{"formula": "MgZn4Se3Te2", "sg": "R3m", "case": "-2% biaxial strain in the (0001) plane", "xc": "PET-OMat-S (machine-learned potential)", "remark": "without LO-TO splitting", "highest-frequency Γ mode without LO–TO splitting [cm^-1]": 316}
{"formula": "tetragonal PbHf4SiAs6", "sg": "I-42m", "xc": "PBEsol", "remark": "without LO-TO splitting", "highest-frequency Γ mode without LO–TO splitting [cm^-1]": 269}
{"formula": "rhombohedral In2B3As2Sb3", "sg": "R3m", "xc": "SevenNet-0 (machine-learned potential)", "remark": "without LO-TO splitting", "highest-frequency Γ mode without LO–TO splitting [cm^-1]": 604}
{"formula": "tetragonal Pb2SiO4", "sg": "I4/mmm", "xc": "WC", "remark": "without LO-TO splitting", "highest-frequency Γ mode without LO–TO splitting [cm^-1]": 650}
{"formula": "HfTiSb", "sg": "P4/nmm", "xc": "PBEsol", "remark": "without LO-TO splitting", "highest-frequency Γ mode without LO–TO splitting [cm^-1]": 318}
{"formula": "rhombohedral Sc2MgTe4", "sg": "R-3m", "xc": "PET-MAD-S 1.6+D3(BJ) (machine-learned potential)", "remark": "without LO-TO splitting", "highest-frequency Γ mode without LO–TO splitting [cm^-1]": 266}
{"formula": "tetragonal Au2MgGeO4", "sg": "I-4", "xc": "MACE-MPA-0 (machine-learned potential)", "remark": "without LO-TO splitting", "highest-frequency Γ mode without LO–TO splitting [cm^-1]": 693}
{"formula": "trigonal GaZn2Pt2", "sg": "P-3m1", "xc": "SevenNet-0 (machine-learned potential)", "remark": "without LO-TO splitting", "highest-frequency Γ mode without LO–TO splitting [cm^-1]": 185}
{"formula": "orthorhombic W3Ta2Hf", "sg": "Amm2", "xc": "PBEsol", "remark": "without LO-TO splitting", "highest-frequency Γ mode without LO–TO splitting [cm^-1]": 199}
{"formula": "Ta2BeCo3", "sg": "R-3m", "xc": "MACE-MPA-0 (machine-learned potential)", "remark": "without LO-TO splitting", "highest-frequency Γ mode without LO–TO splitting [cm^-1]": 528}
{"formula": "Zn4Si3GeN8", "sg": "P1", "case": "at 3 GPa", "xc": "PBEsol", "remark": "without LO-TO splitting", "highest-frequency Γ mode without LO–TO splitting [cm^-1]": 909}
{"formula": "tetragonal Cu5Ag", "sg": "P4/mmm", "case": "at 20 GPa", "xc": "PET-MAD-S 1.6 (machine-learned potential)", "remark": "without LO-TO splitting", "highest-frequency Γ mode without LO–TO splitting [cm^-1]": 305}
{"formula": "L12 Fe3Ge", "case": "-1.6% (001) biaxial strain", "xc": "HSE06", "remark": "without LO-TO splitting", "highest-frequency Γ mode without LO–TO splitting [cm^-1]": 295}
{"formula": "ZnCdHg2SeTe3", "sg": "Pmm2", "xc": "PBEsol+D3", "remark": "without LO-TO splitting", "highest-frequency Γ mode without LO–TO splitting [cm^-1]": 213}
{"formula": "FrRb2Ag3Bi2", "sg": "R-3m", "xc": "r2SCAN", "remark": "without LO-TO splitting", "highest-frequency Γ mode without LO–TO splitting [cm^-1]": 171}
{"formula": "monoclinic Ta6C5", "sg": "C2/m", "case": "+2% (001) biaxial strain", "xc": "r2SCAN", "remark": "without LO-TO splitting", "highest-frequency Γ mode without LO–TO splitting [cm^-1]": 719}
{"formula": "trigonal ordered Cs0.5K0.5AgTe", "sg": "P-3m1", "xc": "PBEsol", "remark": "without LO-TO splitting", "highest-frequency Γ mode without LO–TO splitting [cm^-1]": 142}
{"formula": "hexagonal ordered Mg2CuSn0.5Ge0.5", "sg": "P-6m2", "xc": "PBEsol", "remark": "without LO-TO splitting", "highest-frequency Γ mode without LO–TO splitting [cm^-1]": 282}
{"formula": "cubic CuTi3", "sg": "Pm-3n", "xc": "r2SCAN", "remark": "without LO-TO splitting", "highest-frequency Γ mode without LO–TO splitting [cm^-1]": 305}
{"formula": "Sr2AgCuSe4", "sg": "C2/m", "xc": "r2SCAN", "remark": "without LO-TO splitting", "highest-frequency Γ mode without LO–TO splitting [cm^-1]": 229}
{"formula": "monoclinic SnRb2Cl2Br4", "sg": "C2/m", "xc": "PET-MAD-S 1.6+D3(BJ) (machine-learned potential)", "remark": "without LO-TO splitting", "highest-frequency Γ mode without LO–TO splitting [cm^-1]": 292}
{"formula": "InGa3P2Sb2", "sg": "Amm2", "xc": "r2SCAN", "remark": "without LO-TO splitting", "highest-frequency Γ mode without LO–TO splitting [cm^-1]": 324}
{"formula": "orthorhombic TiSiTaC3", "sg": "Imm2", "xc": "PBEsol", "remark": "without LO-TO splitting", "highest-frequency Γ mode without LO–TO splitting [cm^-1]": 735}
{"formula": "In3NbTe2", "sg": "I4/mmm", "xc": "MACE-MPA-0 (machine-learned potential)", "remark": "doubtful: it relaxed to a cell whose proportions differ from the given one's by over 8%; without LO-TO splitting", "highest-frequency Γ mode without LO–TO splitting [cm^-1]": 220}
{"formula": "tetragonal ordered Cd0.25Hg0.75Te", "sg": "I-42m", "case": "shear strain of +4.5% between the [001] and [110] directions", "xc": "r2SCAN", "remark": "without LO-TO splitting", "highest-frequency Γ mode without LO–TO splitting [cm^-1]": 146}
{"formula": "tetragonal Au2RhSc", "sg": "P4/mmm", "case": "uniaxial ε_[110] = +3%, ε⊥ = 0", "xc": "PBEsol", "remark": "without LO-TO splitting", "highest-frequency Γ mode without LO–TO splitting [cm^-1]": 217}
{"formula": "orthorhombic PdMoGeSi", "sg": "Pmn2_1", "xc": "HSE06", "remark": "without LO-TO splitting", "highest-frequency Γ mode without LO–TO splitting [cm^-1]": 406}
{"formula": "cubic ordered Mg0.25Zn0.75O", "sg": "P-43m", "case": "at 2 GPa", "xc": "PBEsol", "remark": "without LO-TO splitting", "highest-frequency Γ mode without LO–TO splitting [cm^-1]": 542}
{"formula": "MoCuZn", "sg": "P4mm", "xc": "PBEsol", "remark": "without LO-TO splitting", "highest-frequency Γ mode without LO–TO splitting [cm^-1]": 251}
{"formula": "1T-NbTe2", "xc": "r2SCAN+D3(BJ)", "remark": "without LO-TO splitting", "highest-frequency Γ mode without LO–TO splitting [cm^-1]": 264, "observed": "NbTe2 (monoclinic distorted 1T, C2/m): highest zone-centre phonon 254.1 cm⁻¹ (Raman spectroscopy)"}
{"formula": "cubic Ga3Ca4LiN6", "sg": "Im-3m", "xc": "HSE06", "remark": "without LO-TO splitting", "highest-frequency Γ mode without LO–TO splitting [cm^-1]": 971}
{"formula": "orthorhombic AgRbCsSb", "sg": "Ama2", "case": "+1.5% (001) biaxial strain", "xc": "PBEsol", "remark": "without LO-TO splitting", "highest-frequency Γ mode without LO–TO splitting [cm^-1]": 188}